With DFT (PBEsol), we obtain for BaAl2TiO6 (P4/mmm) a cell volume per atom of 10 Å³/atom.
Calculations on BN (P63/mmc) (+1% biaxial strain in the (0001) plane) with non-SCC DFTB+LJ (tight binding) (remark: doubtful) yield a directional harmonic mean hole mass ⟨1/mh*⟩⁻¹ of 1.008 mₑ.
Calculations on zinc-blende InP with PET-MAD-S 1.6 (machine-learned potential) (remark: without LO-TO splitting) yield a highest Γ-point phonon frequency of 292 cm⁻¹. In the lab, it shows a highest zone-centre phonon of 306.9 cm⁻¹ (zinc blende (B3), confocal micro-Raman).
Calculations on bcc Fe (Im-3m) with DFT (PBE) yield a cell length a of 2.843 angstrom, a mass per unit volume of 8.075 g cm⁻³ and an average nearest-neighbour interatomic distance of 2.462 angstrom. When it is measured, a = 2.866 Å (α (bcc), 298 K) and the density is 7897 kg/m³ (293 K, pure).
Calculations on L12 TiCo3 (Pm-3m) with r2SCAN meta-GGA (remark: doubtful) yield a net magnetic moment μ of 0.7 μB/atom.
Calculations on Zr3As (P6_3/mmc) with PET-OMAD-S (machine-learned potential) yield a cell volume per atom of 20 Å³/atom.
Calculations on Na2TaNbO6 (R3) ((0001)-plane biaxial strain: -1%) with DFT (PBE) yield an E_strained − E_unstrained of 1.991 meV per atom and a ⟨σ∥⟩ (tension positive) of -2.482 GPa.
With PET-OMat-S (machine-learned potential), we obtain for layered alpha-LiAlO2 ((0001)-plane biaxial strain: -0.5%) an E_strained − E_unstrained of 0.604 meV per atom and a ⟨σ∥⟩ (tension positive) of -2.394 GPa.
Calculations on Al2GaP3 (Cc) with GFN1-xTB (tight binding) yield an E − E(Imm2 ordering) of -0.221 meV per atom.
With DFT (PBE), we obtain for ZrNb4C2N3 (R3m) a calculated Eg of 0.0 eV.
Calculations on 4H-SiC (input structure: variant 1 in space group P63mc) with rSCAN yield a cell volume per atom of 10 Å³/atom. In experiments on SiC (24-layer polytype, R3m), the volume is 10.37 Å³/atom (diffraction).
Calculations on AlRe3 (R-3m) with DFT (PBE) yield a calculated Eg of 0.0 eV.
With SevenNet-0 (machine-learned potential), we obtain for ZrN (P6_3/mmc) (-0.5% axial strain in the [0001] direction) a cell volume per atom of 13 Å³/atom. As measured, unstrained ZrN (Fm-3m) has a volume of 11.99 Å³/atom (diffraction).
With DFT (PBE), we obtain for Ge4SSeTe2 (Pm) (remark: doubtful: the gap is so narrow that the bands may be inverted) a directional harmonic mean hole mass ⟨1/mh*⟩⁻¹ of 0.195 mₑ.
Calculations on Ga2Al2GeO8 (C2/m) (+2.4% uniaxial strain along [001], other dimensions held) with DFT (PBE) yield an effective mass of electrons of 0.31 mₑ.
Calculations on InGaAsSb (R3m) with PET-MAD-S 1.6 (machine-learned potential) yield a formation energy per atom of -0.3 eV per atom.
Calculations on AlB2-type VB2 (P6/mmm) with PET-OMat-S (machine-learned potential) yield a cell volume per atom of 8 Å³/atom. Experimentally, it has a volume of 7.93 Å³/atom (295 K, diffraction).
Calculations on vysotskite (PdS) (P42/m) with DFT (PBE) yield a compression modulus of 113 GPa.
With MACE-MPA-0 (machine-learned potential), we obtain for Cu2InAlO4 (P2/m) (under biaxial strain of -2.4% in the (001) plane, other dimensions fixed) an E_strained − E_unstrained of 13.76 meV per atom and a ⟨σ∥⟩ (tension positive) of -7.910 GPa.
Calculations on AlB3P4 (Amm2) with rVV10 yield an effective mass of electrons of 0.31 mₑ.
With SevenNet-l3i5 (machine-learned potential), we obtain for Fe2PtPdNi8 (Pm) a formation energy per atom of -0.1 eV per atom.
With PW91, we obtain for Sr2Cu3O4Cl2 (I4/mmm) (fixed Sr2Cu3O4Br2 cell) a calculated Eg of 0.0 eV.
With MACE-MPA-0 (machine-learned potential), we obtain for WMo (R3) (-3.6% biaxial strain in the (10-10) plane) a cell volume per atom of 16 Å³/atom.
Calculations on CuGaF4 (Cmmm) with PW91 yield a calculated Eg of 0.0 eV.